Calculated properties

vdW-DF-cx gives body-centered cubic barium a bulk modulus of 9 GPa. Experimentally, it has a bulk modulus of 9.3 GPa (quoted experiment).
B3LYP gives S3 Sn1 Tl2 (C2/m) a calculated band gap of 2.1 eV. When S3 Sn1 Tl2 (C2/m) is measured, the band gap is 1.44 eV (monoclinic).
LAK gives hauerite (manganese disulfide) (Pa-3) a spin moment of Mn of 4.39 μB. In experiments on it, the ordered moment is 5 μB (pyrite, for Mn).
r²SCAN0 predicts that GdAs (Fm-3m) has a spin moment of Gd of 7.07 μB.
GGA-PBE predicts that alpha-CdSO4 (Pmn21) has a volume of 13 Å³/atom. When it is measured, the volume is 12.12 Å³/atom (diffraction).
HSE06 hybrid DFT predicts that rutile tin dioxide has a Debye temperature of 554 K. When it is measured, the Debye temperature is 563 K (rutile).
vdW-DF2, Reuss's bound, as under hydrostatic pressure predicts that YAB (YAB) (R32) has a bulk modulus of 172 GPa.
DD-r²SCANH with spin-orbit coupling gives Cs3Sb2Br9 (P-3m1) (on the r2SCAN+rVV10 structure) a calculated band gap of 2.9 eV. When it is measured, the optical gap is 2.31 eV (layered vacancy-ordered perovskite, powder, UV-vis reflectance).
OFR2 gives Ca2N (R-3m) a lattice constant a of 3.571 Å and a lattice constant c of 19.045 Å. Experiment gives it a = 3.638 Å (anti-CdCl2 type).
optB86b-vdW predicts that CsSCN (Pnma) has a lattice constant a of 7.924 Å, a lattice constant b of 6.201 Å and a lattice constant c of 8.331 Å. When it is measured, a = 7.978, b = 6.332, c = 8.332 Å (diffraction, on the paper's own axes).
AM05 predicts that tetragonal silver gallium sulfide has a volume of 21 Å³/atom. Experimentally, AgGaS2 (I-42d) has a volume of 21.15 Å³/atom (diffraction).
HSE06 hybrid DFT predicts that thallium arsenic selenide (R3m) has an isotropic shear modulus of 3.53 GPa, an isotropic Young's modulus of 9.74 GPa, an isotropic Poisson's ratio of 0.379, an elastic constant C11 of 18.9 GPa, an elastic constant C12 of 10.8 GPa and an elastic constant C13 of 11.1 GPa. In experiments on Tl3AsSe3 (R3m), the C11 is 33.9 GPa (acoustic velocity).